LaBiSe (space group P4/nmm)
functional: rev-vdW-DF2
ρ_calc: 8.06 g/cm3
total density of states (TDOS) at EF: 0.096 per eV per atom

InHgY₃Br₁₂ (space group C2)
functional: r²SCAN+rVV10
net magnetization: 0.00 Bohr magnetons per atom

AlB2-type holmium diboride
functional: r²SCAN
average volume per atom: 11.9 Å3/atom
experiment: volume 11.85 Å³/atom (diffraction)

SnPtSe (space group Pca2₁)
functional: HSE06
net magnetization: 0.00 Bohr magnetons per atom

Cu₃HoCl₆ (space group P31m)
functional: r²SCAN
maximum thickness-extensional electromechanical coupling k_t²: 8.4 %
piezoelectric coefficient e33 along the direction of its maximum: 0.28 C m⁻²
maximum effective transverse piezoelectric coefficient e31,f: 0.36 C m⁻²
hydrostatic piezoelectric charge coefficient: 8.8 pC/N
minimum principal strain per unit electric field along the polar axis: 2.5 pC/N

SmVO4 (space group I41/a)
functional: HSE06
remark: 4f levels left out
calculated minimum direct band gap: 4.55 eV

Ir₇Y₉ (space group R-3)
functional: r²SCAN
ρ_calc: 10.05 g/cm3
decomposition energy (negative if stable): 12 meV per atom
cohesive energy per atom: 6.28 eV atom⁻¹
total density of states (TDOS) at EF: 0.48 per eV per atom

LuHfO3F (space group P21)
functional: r²SCAN
ε(0): 15.4

GaInTeO₆ (space group P312)
functional: BEEF-vdW
average volume per atom: 12.0 Å3/atom

lithium tetrafluoroantimonate (space group P2₁)
functional: PBEsol
ρ_calc: 3.79 g/cm3

Ir₂La (space group Fd-3m)
functional: PBEsol with the coupling to phonons
electronic specific heat coefficient γ: 2.60 mJ/(mol K²)

RhCs₃ClF₅ (space group Cm)
functional: r²SCAN+rVV10
decomposition energy (negative if stable): 12 meV per atom

HfPbF₆ (space group Cmme)
functional: r²SCAN
high-frequency dielectric constant ε∞: 2.84
lowest optical phonon frequency: -29 1/cm
highest Γ-point phonon frequency including LO–TO splitting: 568 1/cm
maximum refractive index n over all polarization directions: 1.69
largest principal Born effective charge of Hf: 5.19 e

Ti₂H₃ (space group P-4m2)
functional: PBEsol
e-ph-limited resistivity at room temperature, minimised over current direction: 31.73 μΩ cm
ρ_max/ρ_min over crystal directions: 1.11
phonon contribution to the electrical resistivity at 77 K (Ziman formula): 3.88 μΩ cm
temperature coefficient of resistivity (TCR) due to electron-phonon scattering at room temperature: 0.40 % per K
Drude relaxation time at room temperature: 14.6 fs
Drude plasma frequency ωp from PBEsol: 3.19 eV

Mg₂BaSb₂ (space group P-3m1), element: Sb
functional: r²SCAN+rVV10, harmonic
r2SCAN+vdW rms vibrational amplitude of Sb per Cartesian direction at 298 K: 0.096 Å

NaNbOCl4 (space group C2)
functional: r²SCAN+rVV10
average volume per atom: 23.1 Å3/atom